Calculations on MoCuCo2 (P4/mmm) with PBEsol (remark: without LO-TO splitting) yield a highest zone-center phonon of 268 cm⁻¹.

Calculations on Hf<sub>2</sub>ZrSe<sub>6</sub> (P-31m) (pressure: 3 GPa) with r2SCAN+rVV10 (remark: without LO-TO splitting) yield a highest zone-center phonon of 242 cm⁻¹.

Experiment gives unstrained VS2 (P-3m1) a highest zone-centre phonon of 390 cm⁻¹ (powder, 5 K, far-infrared absorption in a CsI pellet). Calculations on VS<sub>2</sub> (P-3m1) ((0001) biaxial strain, ε = +1.2%) with PBE+D3(BJ) (remark: without LO-TO splitting) yield a highest zone-center phonon of 438 cm⁻¹.

With LDA, we obtain for a sheet of GeSe (+2.25% uniaxial strain along a shortest lattice vector) (remark: without LO-TO splitting) a highest zone-center phonon of 240 cm⁻¹.

With PET-OMat-S+D3(BJ) (machine-learned potential), we obtain for Al5PAs4 (I-4) (remark: without LO-TO splitting) a highest zone-center phonon of 416 cm⁻¹.

With r2SCAN+rVV10, we obtain for Sn<sub>2</sub>SSe (Pmn2<sub>1</sub>) (remark: without LO-TO splitting) a highest zone-center phonon of 264 cm⁻¹.

In the lab, WSi2 (I4/mmm) shows a highest zone-centre phonon of 450 cm⁻¹ (film, Raman scattering). Calculations on α-WSi<sub>2</sub> ((001) biaxial strain, ε = -2.4%) with PBEsol (remark: doubtful: differences from other cells or methods may come from unequal k-meshes, smearings or other settings; without LO-TO splitting) yield a highest zone-center phonon of 443 cm⁻¹.

With MACE-MPA-0 (machine-learned potential), we obtain for NiCuAl2 (P4/mmm) (+0.5% biaxial strain in the (100) plane) (remark: without LO-TO splitting) a highest zone-center phonon of 323 cm⁻¹.

Calculations on Co<sub>2</sub>NiSn<sub>6</sub> (P-3m1) with PET-OMat-S (machine-learned potential) (remark: without LO-TO splitting) yield a highest zone-center phonon of 195 cm⁻¹.

Calculations on B2 CoAl with PBEsol (remark: without LO-TO splitting) yield a highest zone-center phonon of 341 cm⁻¹.

When Ge (Fd-3m) is measured, the highest zone-centre phonon is 301 cm⁻¹ (diamond type, Raman scattering). Calculations on Ge with r2SCAN (remark: without LO-TO splitting) yield a highest zone-center phonon of 299 cm⁻¹.

Calculations on HfTaC2 (P-4m2) with PBEsol (remark: without LO-TO splitting) yield a highest zone-center phonon of 734 cm⁻¹.

When unstrained HfSiO4 (I41/amd) is measured, the highest zone-centre phonon is 1018 cm⁻¹ (Raman spectroscopy). With PBE, we obtain for HfSiO<sub>4</sub> (I4<sub>1</sub>/amd) ([100] axis strained uniaxially by +3.6%) (remark: without LO-TO splitting) a highest zone-center phonon of 966 cm⁻¹.

With PBE+D3(BJ), we obtain for BeBrCl (Pbam) ([001] axis strained uniaxially by -1%) (remark: without LO-TO splitting) a highest zone-center phonon of 657 cm⁻¹.

Calculations on ordered In0.25Ga0.25Al0.5Sb (No. 115) with LDA (remark: without LO-TO splitting) yield a highest zone-center phonon of 332 cm⁻¹.

Calculations on Ge<sub>2</sub>AlTaO<sub>6</sub> (P4/mmm) with MACE-MPA-0 (machine-learned potential) (remark: without LO-TO splitting) yield a highest zone-center phonon of 753 cm⁻¹.

Calculations on GaAl<sub>2</sub>NSb<sub>2</sub> (P3m1) with PET-MAD-S 1.6 (machine-learned potential) (remark: without LO-TO splitting) yield a highest zone-center phonon of 590 cm⁻¹.

With MACE-MPA-0+D3(BJ) (machine-learned potential), we obtain for Bi<sub>2</sub>OSBr<sub>2</sub> (P-4m2) (remark: without LO-TO splitting) a highest zone-center phonon of 339 cm⁻¹.

Calculations on GaAl<sub>3</sub>O<sub>6</sub> (R3) ((0001) biaxial strain, ε = -0.75%) with MACE-MPA-0 (machine-learned potential) (remark: without LO-TO splitting) yield a highest zone-center phonon of 719 cm⁻¹.

Calculations on Sc<sub>2</sub>AlN<sub>3</sub> (I4/mmm) ([110] axis strained uniaxially by +1%) with r2SCAN (remark: without LO-TO splitting) yield a highest zone-center phonon of 741 cm⁻¹.

Calculations on HfTa<sub>3</sub>Si<sub>4</sub> (Pm) with PET-OMAD-S (machine-learned potential) (remark: without LO-TO splitting) yield a highest zone-center phonon of 430 cm⁻¹.

With PET-OMat-S+D3(BJ) (machine-learned potential), we obtain for CuInF<sub>4</sub> (C2/m) (-2.4% equibiaxial strain in (001), other strain components zero) (remark: without LO-TO splitting) a highest zone-center phonon of 461 cm⁻¹.

With PET-OMat-S (machine-learned potential), we obtain for BiRuO<sub>3</sub> (R3c) (remark: without LO-TO splitting) a highest zone-center phonon of 527 cm⁻¹.

With PET-OMat-S (machine-learned potential), we obtain for LuSe (Fm-3m) (in the LuS lattice) (remark: without LO-TO splitting) a highest zone-center phonon of 235 cm⁻¹.